formula & space group & functional & average volume per atom [Å³ per atom] & expt. \\
\hline
lead sulfide & I4$_{1}$/amd & r2SCAN+rVV10 & 26 & PbS (Fm-3m): volume = 26.06 Å³/atom (250 K, diffraction) \\